{"compound": "scheelite-type MoEuO4", "method": "r2SCAN+U", "enthalpy of formation [eV/atom]": -2.7}
{"compound": "orthorhombic AuAlTe2 (gold aluminum telluride)", "space_group": "Ibam", "method": "ensemble Monte Carlo (on r2SCAN's valleys corrected by HSE06)", "electron ⟨v⟩ over the first 50 nm travelled at F = 100 kV/cm [10⁷ cm/s]": 2.20, "electron drift velocity under an applied field of 100 kV/cm [10⁷ cm/s]": 0.48}
{"compound": "La2SiO5", "space_group": "P21/c", "method": "r2SCAN, of the electrons alone, at long wavelengths", "refractive index anisotropy (Δn)": 0.041, "refractive index (RI)": 1.906, "experiment": "refractive index = 1.875 (at 589 nm, greatest principal value)"}
{"compound": "KTiPSe5", "space_group": "C2/m", "method": "r2SCAN+rVV10", "lattice thermal conductivity along the a axis at 300 K from the Boltzmann transport equation with r2SCAN [W m⁻¹ K⁻¹]": 0.41, "lattice thermal conductivity along the b axis at 300 K (BTE, r2SCAN) [W m⁻¹ K⁻¹]": 0.93, "r2SCAN BTE lattice thermal conductivity along c at 300 K [W m⁻¹ K⁻¹]": 0.49, "phonon mean free path at 50% cumulative lattice thermal conductivity at 300 K (BTE, r2SCAN) [nm]": 13.5, "κ_L (avg., isotopically pure, 300 K, r2SCAN-BTE) [W m⁻¹ K⁻¹]": 0.62, "fractional four-phonon contribution to the inverse lifetime of heat-carrying phonons at 300 K from Boltzmann transport theory at the r2SCAN level [%]": 19.9}
{"compound": "hexagonal SrGa2 intermetallic", "space_group": "P6/mmm", "method": "r2SCAN, from the optical spectrum", "ω_p,intra [eV]": 3.90}
{"compound": "rhombohedral Sc2S3O12", "space_group": "R-3c", "method": "HSE", "volume [Å³/atom]": 15, "experiment": "volume = 14.46 Å³/atom (diffraction)"}
{"compound": "hexagonal SnNbSe2 (tin niobium selenide)", "space_group": "P-6m2", "method": "r2SCAN, for the best-conducting or the mean polarisation", "remark": "above a zero of ε1 at 1.41 eV that is too damped to count", "ħω_p of the lowest plasmon (most conductive polarisation or polarisation average) [eV]": 19.90}
{"compound": "tetragonal Ba2Tl intermetallic", "space_group": "I4/mmm", "method": "vdW-DF3-opt2", "net spin moment [Bohr magnetons per atom]": 0.0}